r2SCAN+rVV10 predicts that Cs3Au3Bi2 in No. 166 has a calculated minimum direct energy gap of 1.48 eV and a calculated Eg (with SOC) of 1.06 eV.
HSE06 predicts that tetradymite (Bi2Te2S) has a calculated minimum direct energy gap of 0.78 eV. In experiments on it, the band gap is 0.22 eV (polycrystal, from the Seebeck coefficient against temperature).
r2SCAN+U+rVV10 gives double perovskite Ca2NiWO6 a calculated minimum direct energy gap of 3.41 eV and a calculated Eg (with SOC) of 3.28 eV.
HSE06 predicts that SrZn2O3 in No. 31 has a calculated minimum direct energy gap of 3.24 eV.